DFT results

A (10-10) film of Mg3RhCu2In3 (about 13 Å thick (on the ordered crystal's own axes), with Hg for the outermost In) was studied in vdW-DF3-opt2, where its calculated E_gap equals 0.00 eV.
The (10-10) face of cobalt aluminum fluoride CoAlF6 (R-3, #148) (7.2 Å slab) was studied in HSEsol, where its calculated E_gap equals 3.04 eV.
The (110) surface of Ag4CuZn5 (P4/mmm) (8.4 Å film) was studied in r²SCAN+SOC, where its calculated E_gap equals 0.00 eV.
Within DFT-r2SCAN, the strontium aluminum gallium arsenide Sr3AlGaAs4 (Cm, #8) is found to have a calculated E_gap of 0.22 eV.
The (110) surface of BaScCuTe3 (P21/m) (7.6 Å film) was studied in HISS+SOC, where its calculated E_gap equals 1.91 eV.
alpha-WB(100) (I41/amd, #141) (7.8 Å slab) was studied in DFT-HSE06, where its calculated E_gap equals 0.00 eV. In the lab, bulk WB (I41/amd) shows a band gap of 0 eV (a metal, no gap).
The (11-20) face of CoCu5Sn6 intermetallic (R-3, #148) (3.5 Å slab) was studied in DFT-HSE06, where its calculated E_gap equals 0.00 eV.
the strontium calcium cadmium phosphide SrCa3Cd4P6 (Cm, #8) was studied in DFT-HSE06, where its calculated E_gap equals 1.30 eV.
Within DFT-HSE06, the (100) face of zinc vanadium oxide ZnVO3 (Pnma, #62) (10.2 Å slab) is found to have a calculated E_gap of 0.89 eV.
A nanosheet of CoC4N2H8O4 (C2/m, #12) (1-layer slab) was studied in HSE06+D3 (remark: doubtful: two programs disagree under rVV10), where its calculated E_gap equals 4.22 eV.
Within r²SCAN+D3(BJ)-ATM, a nanosheet of GeAsSe (C2/m, #12) (1-layer slab) is found to have a calculated E_gap of 0.87 eV.
The (110) face of manganese gallium boride MnGaB (Cmmm, #65) (5.5 Å slab) was studied in DFT-HSE06, where its calculated E_gap equals 0.00 eV.
ε-Au3In(001) (5.1 Å slab) was studied in r²SCAN+SOC, where its calculated E_gap equals 0.00 eV.
YIr3Al2 intermetallic (P6/mmm, #191) was studied in DFT-PBEsol, where its calculated E_gap equals 0.00 eV.
Within DFT-HSE06, the iron aluminum silicide Fe3Al2Si (P63/mmc, #194) is found to have a calculated E_gap of 0.00 eV.
the strontium calcium vanadium oxide SrCa5V4O14 (Amm2, #38) was studied in DFT-r2SCAN, where its calculated E_gap equals 0.00 eV.
The (110) face of FeCoNi4 intermetallic (Pmm2, #25) (4.0 Å slab) was studied in DFT-HSE06, where its calculated E_gap equals 0.00 eV.
A nanosheet of neptunium iodide NpI3 (Cmcm, #63) (1-layer slab) was studied in HISS, where its calculated E_gap equals 3.18 eV.
The (101) face of Rh4CoAl5 intermetallic (P4/mmm, #123) (11.6 Å slab) was studied in DFT-HSE06, where its calculated E_gap equals 0.00 eV.
Within DFT-HSE06, a (10-10) film of YbAuSb (about 8 Å thick, with Cu for the outermost Au) (remark: doubtful) is found to have a calculated E_gap of 0.61 eV.
The (001) surface of ZrCuSi (Pnma) (3.6 Å film) was studied in DFT-HSE06, where its calculated E_gap equals 0.00 eV.
ScAgZrS4 (Imma) was studied in DFT (LDA), where its calculated E_gap equals 0.37 eV.
The (11-20) surface of CsScCdBr6 (P312) (7.0 Å film) was studied in DFT-HSE06, where its calculated E_gap equals 4.58 eV.
NaBeSb (P4/nmm) was studied in DFT-HSE06, where its calculated E_gap equals 1.01 eV.
A thin (100)-oriented layer of PdAg4Sn intermetallic (film thickness ~9 Å, plane indexed on the ordered lattice, Au replacing the outermost Ag atoms) was studied in DFT-HSE06, where its calculated E_gap equals 0.00 eV.
Within HISS, the (110) face of cesium rubidium gallium fluoride Cs2RbGaF6 (Fm-3m, #225) (9.7 Å slab) is found to have a calculated E_gap of 7.87 eV.
Within HSEsol, the (010) surface of Ag3InSn2 (Cmcm) (4.3 Å film) is found to have a calculated E_gap of 0.00 eV.
Y5GeTe4 (I4/m) was studied in DFT-PBEsol, where its calculated E_gap equals 0.00 eV.
The (101) surface of Li2O (P42/mnm) (10.0 Å film) was studied in DFT-r2SCAN, where its calculated E_gap equals 3.35 eV. Measurements on bulk Li2O (Fm-3m) find a band gap of 8.0 eV (single crystal).
RuCo3NiAg3 (P1) was studied in DFT-PBEsol, where its calculated E_gap equals 0.00 eV.
Within DFT-PBEsol, a thin (100)-oriented layer of Y2Pd2In intermetallic (~8 Å thick, outermost Pd replaced by Pt) is found to have a calculated E_gap of 0.00 eV.
Within optB86b-vdW, RhGa4 (P-421c) is found to have a calculated E_gap of 0.00 eV.